Zr<sub>3</sub>AlC<sub>4</sub> (space group Pm-3m) by anisotropic Eliashberg theory in PBEsol -> superconducting critical temperature T<sub>c</sub> (anisotropic Migdal–Eliashberg) 1.0 K
Ti<sub>2</sub>GaGe<sub>3</sub> (space group Amm2) by anisotropic Eliashberg theory in PBEsol -> superconducting critical temperature T<sub>c</sub> (anisotropic Migdal–Eliashberg) 0.0 K
La3Ni2B2N3 (space group I4/mmm) by anisotropic Eliashberg theory in PBEsol -> superconducting critical temperature T<sub>c</sub> (anisotropic Migdal–Eliashberg) 1.5 K; vs experimental value: superconducting temperature 12 K (the lower end of 12–13 K)
Zr<sub>2</sub>SiN (space group P6<sub>3</sub>/mmc) by anisotropic Eliashberg theory in PBEsol -> superconducting critical temperature T<sub>c</sub> (anisotropic Migdal–Eliashberg) 3.4 K
Nb<sub>4</sub>InC<sub>2</sub> (space group Cmcm) by anisotropic Eliashberg theory in PBEsol -> superconducting critical temperature T<sub>c</sub> (anisotropic Migdal–Eliashberg) 2.0 K
cubic NbC by anisotropic Eliashberg theory in PBEsol -> superconducting critical temperature T<sub>c</sub> (anisotropic Migdal–Eliashberg) 11.7 K; vs experimental value: superconducting temperature 11.5 K (B1)
LaNbSi<sub>3</sub> (space group I4mm) by anisotropic Eliashberg theory in PBEsol -> superconducting critical temperature T<sub>c</sub> (anisotropic Migdal–Eliashberg) 4.8 K
ThNbC<sub>2</sub> (space group Pnma) by anisotropic Eliashberg theory in PBEsol -> superconducting critical temperature T<sub>c</sub> (anisotropic Migdal–Eliashberg) 0.4 K
Sr<sub>2</sub>Ag<sub>5</sub>Al<sub>5</sub> (space group Pmmm) by anisotropic Eliashberg theory in PBEsol -> superconducting critical temperature T<sub>c</sub> (anisotropic Migdal–Eliashberg) 0.4 K
CaZrAs2 (space group R-3m) by anisotropic Eliashberg theory in PBEsol -> superconducting critical temperature T<sub>c</sub> (anisotropic Migdal–Eliashberg) 0.0 K
Ba<sub>2</sub>Ir<sub>5</sub>B<sub>4</sub> (space group Fmmm) by anisotropic Eliashberg theory in PBEsol -> superconducting critical temperature T<sub>c</sub> (anisotropic Migdal–Eliashberg) 3.9 K
V<sub>3</sub>GaC (space group Cmcm) by anisotropic Eliashberg theory in PBEsol -> superconducting critical temperature T<sub>c</sub> (anisotropic Migdal–Eliashberg) 0.8 K
orthorhombic PdSi by anisotropic Eliashberg theory in PBEsol -> superconducting critical temperature T<sub>c</sub> (anisotropic Migdal–Eliashberg) 0.1 K; vs experimental value: superconducting temperature 0.93 K (B31)
Ga<sub>4</sub>Se<sub>3</sub>S<sub>2</sub> (space group C2/m) by anisotropic Eliashberg theory in PBEsol -> superconducting critical temperature T<sub>c</sub> (anisotropic Migdal–Eliashberg) 1.0 K
La<sub>2</sub>Pt<sub>8</sub>As (space group Amm2) by anisotropic Eliashberg theory in PBEsol -> superconducting critical temperature T<sub>c</sub> (anisotropic Migdal–Eliashberg) 0.0 K
Sc<sub>4</sub>Mg<sub>3</sub>Cu (space group P4/mmm) by anisotropic Eliashberg theory in PBEsol -> superconducting critical temperature T<sub>c</sub> (anisotropic Migdal–Eliashberg) 0.9 K
TaV<sub>2</sub>C (space group P4/nmm) by anisotropic Eliashberg theory in PBEsol -> superconducting critical temperature T<sub>c</sub> (anisotropic Migdal–Eliashberg) 2.1 K
Nb<sub>2</sub>BN (space group Cmcm) by anisotropic Eliashberg theory in PBEsol -> superconducting critical temperature T<sub>c</sub> (anisotropic Migdal–Eliashberg) 8.0 K
LaPd5 (space group P6/mmm) by anisotropic Eliashberg theory in PBEsol -> superconducting critical temperature T<sub>c</sub> (anisotropic Migdal–Eliashberg) 1.6 K
La7Rh5 (space group C2/m) by anisotropic Eliashberg theory in PBEsol -> superconducting critical temperature T<sub>c</sub> (anisotropic Migdal–Eliashberg) 0.5 K
HoPtGe (space group Pnma) by anisotropic Eliashberg theory in PBEsol -> superconducting critical temperature T<sub>c</sub> (anisotropic Migdal–Eliashberg) 0.8 K
SnAsTe<sub>3</sub> (space group R3m) by anisotropic Eliashberg theory in PBEsol (remark: relaxed again to a c axis 7% shorter than its try's) -> superconducting critical temperature T<sub>c</sub> (anisotropic Migdal–Eliashberg) 2.5 K
trigonal BaSi<sub>2</sub> (space group P-3m1) by anisotropic Eliashberg theory in PBEsol -> superconducting critical temperature T<sub>c</sub> (anisotropic Migdal–Eliashberg) 0.4 K; vs experimental value: superconducting temperature 6.8 K (EuGe2 type)
SrCa<sub>3</sub>Cu (space group P2<sub>1</sub>/m) by anisotropic Eliashberg theory in PBEsol -> superconducting critical temperature T<sub>c</sub> (anisotropic Migdal–Eliashberg) 0.0 K
Sc<sub>8</sub>C<sub>2</sub>N<sub>3</sub> (space group C2/m) by anisotropic Eliashberg theory in PBEsol -> superconducting critical temperature T<sub>c</sub> (anisotropic Migdal–Eliashberg) 0.0 K
CuAs (space group P6<sub>3</sub>/mmc) by anisotropic Eliashberg theory in PBEsol -> superconducting critical temperature T<sub>c</sub> (anisotropic Migdal–Eliashberg) 3.6 K
LaMgCu (space group P-62m) by anisotropic Eliashberg theory in PBEsol -> superconducting critical temperature T<sub>c</sub> (anisotropic Migdal–Eliashberg) 3.2 K
ZrGe2 (space group Cmcm) by anisotropic Eliashberg theory in PBEsol -> superconducting critical temperature T<sub>c</sub> (anisotropic Migdal–Eliashberg) 0.0 K; vs experimental value: superconducting temperature 0.3 K (oC12 (ZrSi2))
TaGe (space group Pnma) by anisotropic Eliashberg theory in PBEsol -> superconducting critical temperature T<sub>c</sub> (anisotropic Migdal–Eliashberg) 9.3 K
Sn<sub>4</sub>As<sub>3</sub> (space group R-3m) by anisotropic Eliashberg theory in PBEsol -> superconducting critical temperature T<sub>c</sub> (anisotropic Migdal–Eliashberg) 0.4 K; vs experimental value: superconducting temperature 1.2 K (laitakarite type)
Zr<sub>3</sub>Co<sub>3</sub>Ga (space group Cmcm) by anisotropic Eliashberg theory in PBEsol -> superconducting critical temperature T<sub>c</sub> (anisotropic Migdal–Eliashberg) 1.1 K
Sc<sub>4</sub>Pd<sub>3</sub>Cu (space group P4/mmm) by anisotropic Eliashberg theory in PBEsol -> superconducting critical temperature T<sub>c</sub> (anisotropic Migdal–Eliashberg) 0.4 K